HSEsol gives a P substitutional (P_As) in a sheet of As (1 in 32) (remark: doubtful: the cell's symmetry or starting geometry may have kept it from a lower structure) a computed widest band gap in the vicinity of the Fermi level of 0.752 eV and a computed energy gap between occupied and unoccupied states of 0.752 eV. PBE gives N replacing O (N_O) (next to 2 Si) in O6Si2Ti [#21] (16.7% N) a computed widest band gap in the vicinity of the Fermi level of 2.537 eV and a computed energy gap between occupied and unoccupied states of 0.043 eV. PBEsol predicts that Ge replacing Al (Ge_Al) (site 3 of 3) in Al3Ga2InN6 [#8] (11.1% Ge) has a computed widest band gap in the vicinity of the Fermi level of 1.770 eV and a computed energy gap between occupied and unoccupied states of 0.000 eV. optB88-vdW gives Sb replacing Si (Sb_Si) (site 7 of 13) in GeSi13 [#160] (2.56% Sb) a computed widest band gap in the vicinity of the Fermi level of 0.546 eV and a computed energy gap between occupied and unoccupied states of 0.000 eV. mBJ predicts that neutral interstitial H (H_i) in CdMgSSe [#160] (28-atom cell) has a computed widest band gap in the vicinity of the Fermi level of 2.836 eV and a computed energy gap between occupied and unoccupied states of 0.000 eV. HSE03 predicts that Ag4BrCl4CsIK [#6] has a computed widest band gap in the vicinity of the Fermi level of 3.187 eV and a computed energy gap between occupied and unoccupied states of 3.187 eV. HSE06+D3(BJ) gives AlCsO2 [#227] a computed widest band gap in the vicinity of the Fermi level of 6.356 eV and a computed energy gap between occupied and unoccupied states of 6.356 eV. r²SCAN predicts that a neutral Te-on-Se antisite (Te_Se) in ordered PbSe0.5Te0.5 [#166] (28-atom cell) has a computed widest band gap in the vicinity of the Fermi level of 0.763 eV and a computed energy gap between occupied and unoccupied states of 0.763 eV. Experimentally, undoped PbSe0.5Te0.5 (alloy, Fm-3m) has a band gap of 0.3 eV (300 K, optical gap).